At the r2SCAN level, Ti3N2H (space group P-3m1) shows a volume of 9.4 Å^3/atom. At the r2SCAN level, BaAg6Ga2 (space group P4/mmm) shows a volume of 20.8 Å^3/atom. At the r2SCAN level, MnP-type PdSi (space group Pnma) shows a volume of 14.8 Å^3/atom. As measured, it has a volume of 14.51 Å³/atom (diffraction). According to r2SCAN+rVV10, As2Ce3Sb (space group Immm, no. 71) has a volume of 29.7 Å^3/atom. According to r2SCAN, BiInO6Te (space group P321, no. 150) has a volume of 13.6 Å^3/atom. At the r2SCAN level, manganese arsenide (MnAs4) (space group C2/m, no. 12) shows a volume of 21.3 Å^3/atom. According to r2SCAN, Pt3B (space group P6/mmm) has a volume of 17.5 Å^3/atom. According to r2SCAN, Mg5Ta3N8 (space group R-3m) has a volume of 10.4 Å^3/atom.